Within DFT (PBE), Ta<sub>4</sub>N [No. 221] is found to have a bulk modulus B<sub>0</sub> of 249 GPa.

Mn2Rh2SbPb3 [Pm] was studied in MACE-MPA-0 (machine-learned potential), where its bulk modulus B<sub>0</sub> equals 66 GPa.

Cs<sub>4</sub>TiGeCl<sub>12</sub> [No. 166] was studied in SevenNet-0 (machine-learned potential), where its bulk modulus B<sub>0</sub> equals 9 GPa.

Sr<sub>3</sub>ZrTi<sub>2</sub>O<sub>9</sub> [No. 123] was studied in rigid-ion Morse (force field), where its bulk modulus B<sub>0</sub> equals 173 GPa.

Within DFT (PBEsol), Mg<sub>2</sub>CdZnSe<sub>4</sub> [No. 166] is found to have a bulk modulus B<sub>0</sub> of 70 GPa.

In3Ga2AlN6 [P3m1] was studied in GFN1-xTB (tight binding), where its bulk modulus B<sub>0</sub> equals 86 GPa.

Pd<sub>2</sub>Ni<sub>2</sub>GeSi<sub>3</sub> [No. 6] was studied in MACE-MPA-0 (machine-learned potential), where its bulk modulus B<sub>0</sub> equals 150 GPa.

zinc-blende Sn<sub>0.5</sub>Ge<sub>0.5</sub> was studied in GFN1-xTB (tight binding), where its bulk modulus B<sub>0</sub> equals 65 GPa.

When V (Im-3m) is measured, the bulk modulus is 160 GPa (bcc). bcc V was studied in DFT (PBEsol), where its bulk modulus B<sub>0</sub> equals 198 GPa.

Experimentally, LiNbO3 (R3c) has a bulk modulus of 112 GPa. ferroelectric LiNbO<sub>3</sub> [No. 161] was studied in DFT (PBE), where its bulk modulus B<sub>0</sub> equals 104 GPa.

Within SevenNet-0 (machine-learned potential), L12 YAl3 [Pm-3m] is found to have a bulk modulus B<sub>0</sub> of 77 GPa.

PbSi<sub>4</sub>CGe<sub>4</sub> [No. 160] was studied in PET-MAD-S 1.6 (machine-learned potential), where its bulk modulus B<sub>0</sub> equals 49 GPa.

Measurements on ZnF2 (P42/mnm) find a bulk modulus of 105.2 GPa (adiabatic). Within DFT (PBEsol), alpha-PbO2-type ZnF<sub>2</sub> is found to have a bulk modulus B<sub>0</sub> of 104 GPa.

WRhCo<sub>2</sub> [No. 123] was studied in PET-OMat-S (machine-learned potential), where its bulk modulus B<sub>0</sub> equals 254 GPa.

As measured, Te (P3121) has a bulk modulus of 23 GPa (298 K). trigonal Te was studied in DFT-LDA, where its bulk modulus B<sub>0</sub> equals 45 GPa.

Within DFT-LDA, PbSnSSe [Pmm2] is found to have a bulk modulus B<sub>0</sub> of 52 GPa.

SnGeO4 [P-421m] was studied in PET-MAD-S 1.6+D3(BJ) (machine-learned potential), where its bulk modulus B<sub>0</sub> equals 221 GPa.

Sn<sub>2</sub>GePb [No. 115] was studied in vdW-DF2, where its bulk modulus B<sub>0</sub> equals 26 GPa.

Within DFT (PBEsol), Pb3ZrTi2O9 [Pm] is found to have a bulk modulus B<sub>0</sub> of 92 GPa.

In experiments on BaSnO3 (Pm-3m), the bulk modulus is 176 GPa (cubic perovskite, powder, 300 K, high-pressure synchrotron x-ray diffraction). cubic BaSnO<sub>3</sub> was studied in rigid-ion Morse (force field), where its bulk modulus B<sub>0</sub> equals 154 GPa.

Co<sub>2</sub>PI [No. 166] was studied in MACE-MPA-0 (machine-learned potential), where its bulk modulus B<sub>0</sub> equals 83 GPa.

Sr2ScBiO6 [P4/mmm] was studied in SevenNet-0 (machine-learned potential), where its bulk modulus B<sub>0</sub> equals 116 GPa.

In experiments on Cu2O (Pn-3m), the bulk modulus is 110 GPa (cuprite, low-temperature limit). cuprite Cu<sub>2</sub>O was studied in DFT (PBEsol), where its bulk modulus B<sub>0</sub> equals 131 GPa.

TiMoCN [No. 8] was studied in SevenNet-0 (machine-learned potential), where its bulk modulus B<sub>0</sub> equals 237 GPa.